In the lab, HfB2 (P6/mmm) shows a volume of 9.90 Å³/atom (diffraction). Calculations on AlB2-type HfB$_2$ (P6/mmm) with PBEsol yield a mean atomic volume of 9.8 Å3/atom.
Experiment gives Ag (Fm-3m) a volume of 17.05 Å³/atom (293 K, diffraction). With AM05, we obtain for 3C-Ag a mean atomic volume of 16.6 Å3/atom.
When KSbSe2 (P-1) is measured, the volume is 30.48 Å³/atom (diffraction). Calculations on triclinic KSbSe$_2$ (P$\bar{1}$) with r²SCAN-L yield a mean atomic volume of 31.4 Å3/atom.
In the lab, V2Ta (Fd-3m) shows a volume of 15.29 Å³/atom (diffraction). Calculations on C15 V$_2$Ta with OFR2 yield a mean atomic volume of 14.7 Å3/atom.
In experiments on Ti2LiO4 (Fd-3m), the volume is 10.55 Å³/atom (diffraction). Calculations on spinel Ti$_2$LiO$_4$ with vdW-DF2 yield a mean atomic volume of 11.2 Å3/atom.
Measurements on Fe7C3 (Pnma) find a volume of 9.31 Å³/atom (diffraction). Calculations on orthorhombic Fe$_7$C$_3$ (Pnma) with MS2 yield a mean atomic volume of 8.9 Å3/atom.
In the lab, NiSc (Pm-3m) shows a volume of 15.94 Å³/atom (diffraction). Calculations on cubic NiSc (Pm$\bar{3}$m) with HSE06 yield a mean atomic volume of 15.7 Å3/atom.
As measured, Ru2Ge3 (P-4c2) has a volume of 14.76 Å³/atom (diffraction). With revPBE+D3, we obtain for tetragonal Ru$_2$Ge$_3$ a mean atomic volume of 14.9 Å3/atom.
As measured, Cs2CrO4 (Pnma) has a volume of 20.71 Å³/atom (diffraction). Calculations on Cs2CrO4 (Pnma) with r²SCANh yield a mean atomic volume of 21.2 Å3/atom.
When FeAl (Pm-3m) is measured, the volume is 12.32 Å³/atom (diffraction). Calculations on FeAl (Pm-3m) with BEEF-vdW yield a mean atomic volume of 12.2 Å3/atom.
Experiment gives GaRh (Pm-3m) a volume of 13.55 Å³/atom (diffraction). Calculations on B2 GaRh with AM05 yield a mean atomic volume of 13.4 Å3/atom.
In the lab, CeB6 (Pm-3m) shows a volume of 10.16 Å³/atom (338 K, diffraction). With PBEsol, at 300 K with vibrations, on the crystal relaxed again in that, we obtain for cubic CeB$_6$ (Pm$\bar{3}$m) a mean atomic volume of 9.9 Å3/atom.
Measurements on AuCu3 (Pm-3m) find a volume of 13.08 Å³/atom (diffraction). With RPBE, we obtain for L12 AuCu$_3$ a mean atomic volume of 14.0 Å3/atom.
In experiments on CuF2 (P21/c), the volume is 11.45 Å³/atom (diffraction). Calculations on monoclinic CuF$_2$ with PBEsol yield a mean atomic volume of 11.5 Å3/atom.
In the lab, Ti2O3 (R-3c) shows a volume of 10.53 Å³/atom (diffraction). With r²SCAN+D4, we obtain for corundum-type Ti$_2$O$_3$ (R$\bar{3}$c) a mean atomic volume of 10.2 Å3/atom.
When TiB2 (P6/mmm) is measured, the volume is 8.55 Å³/atom (diffraction). Calculations on AlB2-type TiB2 (P6/mmm) with vdW-DF-cx yield a mean atomic volume of 8.5 Å3/atom.
Calculations on tetragonal AlNdGe (I4$_1$md) with PBE+D3 yield a mean atomic volume of 21.7 Å3/atom.
Measurements on SbSI (Pnma) find a volume of 29.73 Å³/atom (diffraction). With vdW-DF3-opt2, we obtain for paraelectric SbSI (Pnma) a mean atomic volume of 29.5 Å3/atom.
When RuSr2O4 (I4/mmm) is measured, the volume is 13.60 Å³/atom (diffraction). Calculations on layered perovskite RuSr$_2$O$_4$ (I4/mmm) with revTPSS yield a mean atomic volume of 13.6 Å3/atom.
Measurements on FeSb2S4 (Pnma) find a volume of 21.77 Å³/atom (diffraction). Calculations on berthierite (FeSb$_2$S$_4$) with BLYP (remark: it relaxed far from the starting structure) yield a mean atomic volume of 39.6 Å3/atom.
Experiment gives Pb3O4 (P42/mbc) a volume of 18.20 Å³/atom (293 K, diffraction). Calculations on minium (Pb$_3$O$_4$) with SCAN yield a mean atomic volume of 18.6 Å3/atom.
With HSE06, we obtain for InHf$_2$C MAX phase a mean atomic volume of 17.6 Å3/atom.
Measurements on CeTe3 (Ama2) find a volume of 31.13 Å³/atom (diffraction). Calculations on CeTe3 (Cmcm) with vdW-DF-cx yield a mean atomic volume of 30.0 Å3/atom.
With BLYP, we obtain for orthorhombic Bi$_2$Sr$_2$O$_5$ (Pnma) a mean atomic volume of 21.0 Å3/atom.